Q: What does MACE-MPA-0 (machine-learned potential) give for PtTe (P42/mmc) (remark: without LO-TO splitting)?
A: The highest-frequency Γ mode without LO–TO splitting is 193 1/cm.
Experimentally, PtTe (R-3m) has a highest zone-centre phonon of 185.1 cm⁻¹ (film, Raman).

Q: What does PBEsol give for Au2CuSn3 (R-3c, No. 167) (at 3 GPa)?
A: The computed band-gap energy is 0.00 eV.

Q: What does PBEsol give for WSnO4 (Pnna, No. 52) ((100) plane strained biaxially by +1%)?
A: The unit-cell parameter a is 5.548 Å, the lattice constant b is 11.86 Å, the c is 5.031 Å, the mass density is 7.353 g/cm^3, the ⟨d_NN⟩ is 1.916 Å and the shortest center-to-vertex distance in the Sn coordination polyhedron is 2.198 Å.
In the lab, WSnO4 (Pnna) shows a = 5.627, b = 11.649, c = 4.997 Å (diffraction, on the paper's own axes).

Q: What does PET-OMAD-S (machine-learned potential) give for lithium indate (I4_1/amd, No. 141) (under uniaxial strain of +1% in the [001] direction) (remark: without LO-TO splitting)?
A: The highest-frequency Γ mode without LO–TO splitting is 558 1/cm.

Task: estimate the PBE0@PBE result for a 2D form of Sb3GaSe4Te2 (ε_biax = +3% in plane) (remark: doubtful).
Answer: ionization energy 5.57 eV

Q: What does LDA give for GeSiN2O (Cm, No. 8) ((001) plane strained biaxially by +3%)?
A: The V/N is 13.2 Å³/atom.

Q: What does r2SCAN+D3(BJ) give for SC16 aluminium arsenide?
A: The polycrystalline shear modulus in the Voigt-Reuss-Hill approximation is 51.21 GPa, the E_VRH is 125.6 GPa, the elastic stiffness c11 is 141.8 GPa, the elastic stiffness c12 is 43.95 GPa and the elastic stiffness c44 is 52.80 GPa.
Measurements on AlAs (F-43m) find a shear modulus of 42.4 GPa and a Young's modulus of 116 GPa.

Q: What does HSEsol give for a 2D form of MoSSe (remark: doubtful)?
A: The EA is 3.50 eV.

Q: What does PBEsol give for ordered In0.2Ga0.4Al0.4P (R3m, No. 160) (under biaxial strain of +3% in the (11-20) plane, other dimensions fixed)?
A: The electron band mass is 0.10 m_e.

Q: What does PBEsol give for TiVP2 (Imm2, No. 44) (remark: doubtful: the smearing may have much effect on the result)?
A: The magnetization M is 0.00 μB/atom.

Task: estimate the PBE result for Ti3Nb3C4 (P-3m1, No. 164).
Answer: electronic density of states near the Fermi level (within about 0.2 eV) 0.466 states/eV per atom

Q: What does PBEsol give for SnC (P63mc)?
A: The mass density is 6.816 g/cm^3, the ⟨d_NN⟩ is 2.178 Å, the unit-cell parameter a is 3.556 Å, the c is 11.63 Å and the avg. NN distance at the Sn site (4 neighbors) is 2.179 Å.

Q: What does LDA give for ordered In0.25Al0.75P0.5As0.5 (Pm, No. 6) (under biaxial strain of +2.4% in the (001) plane, other dimensions fixed)?
A: The computed E_g^dir is 0.884 eV.

Task: estimate the LDA result for CoAl (R-3m) (-0.5% biaxial strain in the (0001) plane).
Answer: electronic density of states near the Fermi level (within about 0.2 eV) 0.918 states/eV per atom, average Fermi velocity 2.577 10⁵ m/s, spin polarization near the Fermi level -39.16 % and maximum site-projected spin moment 1.245 μB

Q: What does PBEsol give for InGaAl2O6 (R3) (-1.2% uniaxial strain along [0001])?
A: The mean ε_trans is 0.240 %.

Q: What does PBEsol give for PtAg (P-6m2, No. 187) (under uniaxial strain of +1.5% in the [0001] direction)?
A: The V/N is 15.8 Å³/atom.

Task: estimate the HSE06@PBE result for a 2D form of In5GaSe6 (ε_biax = +1.2% in plane).
Answer: computed E_g^dir 1.969 eV

Q: What does WC give for magnesium tin nitride (P3m1, No. 156) ((11-20) plane strained biaxially by -1.6%) (remark: doubtful: the gap is so narrow that the bands may be crossed or inverted)?
A: The computed E_g^dir is 0.094 eV.
When unstrained MgSnN2 (alloy, Fm-3m) is measured, the band gap is 2.3 eV.

Q: What does PBEsol give for aluminium orthophosphate (I-4, No. 82)?
A: The elastic stiffness c33 is 60.50 GPa, the elastic stiffness c44 is 16.26 GPa, the Poisson's ratio (Voigt–Reuss–Hill average) is 0.099, the isotropic aggregate V_P is 4.737 km s⁻¹, the polycrystalline transverse sound velocity is 3.159 km s⁻¹ and the Debye temperature from elastic constants is 411.0 K.
Experimentally, AlPO4 (α-quartz type, P3121) has a Poisson's ratio of 0.09 (298 K, Hill average from single-crystal constants, ultrasonic pulse), a longitudinal speed of sound of 5.29 km/s (298 K, Hill average from single-crystal constants, ultrasonic pulse), a transverse speed of sound of 3.55 km/s (298 K, Hill average from single-crystal constants, ultrasonic pulse) and a Debye temperature of 492.5 K (298 K, from elastic constants, ultrasonic pulse).

Q: What does PET-OMat-S (machine-learned potential) give for wurtzite GaSb (P63mc)?
A: The polycrystalline shear modulus in the Voigt-Reuss-Hill approximation is 27.37 GPa, the E_VRH is 67.88 GPa, the elastic stiffness c11 is 82.78 GPa, the elastic stiffness c12 is 28.74 GPa, the elastic stiffness c13 is 18.93 GPa and the elastic stiffness c33 is 92.97 GPa.
In the lab, GaSb (F-43m) shows a shear modulus of 34.2 GPa (isotropic average of measured elastic constants). In the lab, GaSb (sphalerite, F-43m) shows a Young's modulus of 76 GPa.

Task: estimate the LDA result for HgPb3STe3 (Pmm2, No. 25).
Answer: V/N 30.1 Å³/atom

Task: estimate the LDA result for TlGaSeTe (R3m).
Answer: electronic density of states near the Fermi level (within about 0.2 eV) 0.102 states/eV per atom

Q: What does PBEsol give for Fe2PtNi5 (Pmmm, No. 47) ((100) plane strained biaxially by -2.4%) (remark: doubtful)?
A: The elastic strain energy is 13.72 meV per atom.

Q: What does r²SCAN give for HfSi3O8 (Fmm2, No. 42)?
A: The V/N is 20.2 Å³/atom.